Formula, Space group, Case, Method, Result, observed
scandium aluminate, "Pm-3m, no. 221", -, PBEsol, directionally averaged hole effective mass (harmonic mean) 0.629 mₑ; Voigt–Reuss–Hill shear modulus 139.1 GPa; Young's modulus E in the Hill approximation 343.9 GPa; elastic stiffness constant C11 422.2 GPa; elastic stiffness constant C12 114.2 GPa; elastic stiffness constant C44 130.1 GPa, "ScAlO3 (perovskite, Pnma): shear modulus 140 GPa (isotropic aggregate value)"
PdPtGe2, "P2_1/c, no. 14", 2 + 2 superlattice, optB88-vdW, formation enthalpy -0.39 eV/atom, -
gallium(III) arsenide, -, -, GFN1-xTB (tight binding), volume per atom 24.1 Å³ per atom, volume 22.59 Å³/atom (diffraction)
In3PAs2, "Imm2, no. 44", -, PBEsol, compression modulus 59 GPa, -
ordered ScTa0.5Nb0.5O4, "Cmmm, no. 65", 2 + 2 superlattice, MACE-MPA-0 (machine-learned potential), formation enthalpy -3.23 eV/atom, -
aluminum monoxycarbide, "R3m, no. 160", -, PBEsol, density 2.987 g/cc; mean nearest-neighbour (NN) spacing 1.915 angstrom; lattice constant a 3.231 angstrom; c-axis length 15.12 angstrom; mean separation ⟨d⟩ between aluminum and its 4 closest neighbors 1.953 angstrom, "Al2CO (wurtzite type, P63mc): density 3.09 g/cm³ (X-ray density, x-ray diffraction)"
FeCoPtNi, "Pmmm, no. 47", -, BLYP, volume per atom 13.1 Å³ per atom, -
ordered In0.25Ga0.25Al0.5N, "I-4, no. 82", 3 + 3 superlattice, PBE, volume per atom 12.1 Å³ per atom, -
ordered Cs0.5Na0.5Au, "P4/mmm, no. 123", -, PBE, electronic density of states near the Fermi level (within about 0.4 eV) 0.103 states/eV per atom, -
Li2F, P-3m1, -, PBEsol, electronic density of states near the Fermi level (within about 0.4 eV) 0.135 states/eV per atom, -
ZrSi2CGe2, "Imm2, no. 44", -, PBEsol, formation enthalpy 0.10 eV/atom, -
LaYGe4, "P6/mmm, no. 191", 2 + 2 superlattice, optB88-vdW, electronic density of states near the Fermi level (within about 0.4 eV) 0.522 states/eV per atom, -